Calculated properties

| compound | symmetry | method | formation energy per atom [eV per atom] | experimental value |
|---|---|---|---|---|
| tetragonal In₄S₃Sb | #139 | r2SCAN+rVV10 | -0.48 | - |
| Ca2Rh | Fm-3m | r2SCAN | -0.23 | - |
| trigonal In₃Pt₂ | #164 | r2SCAN | -0.60 | - |
| SrCu2O4 | I41/a | r2SCAN | -1.47 | - |
| tetragonal AlTi₅Zn₂ | #123 | r2SCAN | -0.25 | - |
| Cu4Hg8Ga3TaS16 | I-4 | r2SCAN | -0.43 | - |
| TcAl2 | Fddd | r2SCAN | -0.47 | - |
| rhombohedral ScSe₂Y | #160 | r2SCANh | -1.93 | - |
| CaZnGa3 | I4mm | r2SCAN | -0.42 | - |
| rhombohedral As₂SiTe₄ | #166 | rev-vdW-DF2 | 0.04 | - |
| tetragonal AlB₈Rh₁₈Zn₁₀ | #127 | r2SCAN | -0.51 | - |
| tetragonal GaIrO₄ | #109 | r2SCAN | -1.35 | - |
| tetragonal BeSb₂Sn | #122 | r2SCAN+rVV10 | -0.03 | - |
| monoclinic Cd₇Cs₈F₄₈In₈Ru | #8 | r2SCAN | -2.74 | - |
| orthorhombic CdCl₃K | #62 | HSE06+D3 | -1.73 | formation enthalpy = -844.7 kJ/mol (298 K, quoted from Glushko's handbook) |
| monoclinic Al₃La₂Pd₄ | #12 | r2SCAN | -0.62 | - |